Simulation summary

Crystal, Space group, Method, Remark, Calculated energy gap [eV], observed
LiAl₅As₄Se₂, "Pmc2₁, No. 26", G0W0 with spin-orbit coupling, -, 2.97, -
Hg₂GeSiP₄, "I4̄, No. 82", HSE06, -, 1.43, -
TlAsS₃, "Immm, No. 71", an optimally tuned hybrid with spin-orbit coupling, -, 2.26, -
InGa₃S₆, "Pc, No. 7", HSE06, -, 2.66, -
TlCrGeSeS3, P21/m, HSE06, -, 0.66, -
Sr3LaAlNb4SiO14, P21, HSE06, -, 2.35, -
ZnBeTe2, P-4m2, DD-r²SCANH with spin-orbit coupling, -, 2.49, -
Ti5Fe2Ru8Sn2Si3, C2/m, HSE06, -, 0.94, -
CsHf2N3, P-3m1, r²SCAN, -, 1.42, -
Y₅TaWO₁₂, "P1̄, No. 2", G0W0 with spin-orbit coupling, -, 2.01, -
Li₂SbAsO₆, "R3, No. 146", r²SCAN+rVV10, -, 4.07, -
copper germanium sulfide, "Imm2, No. 44", HSE06, -, 0.75, Cu2GeS3 (Cc): band gap 1.59 eV (exciton photoluminescence)
Ba₂MgSe₃, "Pnma, No. 62", HSE06, -, 2.86, -
NaLa5Si12O2N20, P4, HSE06, -, 4.39, -
ZnInAsTe, "Pmn2₁, No. 31", G0W0 with spin-orbit coupling, -, 1.15, -
Ta₃WS₈, "Pma2, No. 28", r²SCAN+rVV10, -, 0.00, -
CsCl-type PdZn, -, r²SCAN, -, 0.00, -
K₈Mg₇InOF₂₃, "P4mm, No. 99", HSE06, -, 6.03, -
KSr2Ni5Ge5, Amm2, r²SCAN+rVV10, -, 0.00, -
gadolinium titanium tantalate, "P2₁/c, No. 14", r²SCAN, -, 3.90, -
thallium(I) tungstate, "C2, No. 5", HSE06, -, 4.09, -
Mg₄Al₁₅Si₁₃N₃₅, "P3m1, No. 156", r²SCAN, -, 3.57, -
CdIn2SnP4, I-4, r²SCAN+rVV10, -, 0.79, -
Mg3Be4Te7, P3m1, HSE06, without spin-orbit coupling, 0.20, -